{"formula": "Bi2OF4", "sg": "C2/c", "xc": "r2SCAN+rVV10", "atomic volume [Å³/atom]": 13.7}
{"formula": "Ca14CdZnO16", "sg": "P4/mmm", "xc": "hybrid DFT (HSE06)", "atomic volume [Å³/atom]": 13.5}
{"formula": "YSi3", "sg": "I4/mmm", "xc": "r2SCAN+rVV10", "atomic volume [Å³/atom]": 17.5}
{"formula": "Li2SrAl2Ge2", "sg": "R-3m", "xc": "DFT (r2SCAN)", "atomic volume [Å³/atom]": 19.6}
{"formula": "kesterite-type Cu2ZnGeTe4", "xc": "HSE06+D3", "atomic volume [Å³/atom]": 26.1}
{"formula": "Ti4CNS2", "sg": "P-3m1", "xc": "DFT (r2SCAN)", "atomic volume [Å³/atom]": 12.3}
{"formula": "LiTl3Mo2O8", "sg": "P63mc", "xc": "DFT (r2SCAN)", "atomic volume [Å³/atom]": 17.6, "expt.": "volume = 17.64 Å³/atom (298 K, diffraction)"}
{"formula": "RbAlTe2", "sg": "I4/mcm", "xc": "r2SCAN+rVV10", "atomic volume [Å³/atom]": 33.7}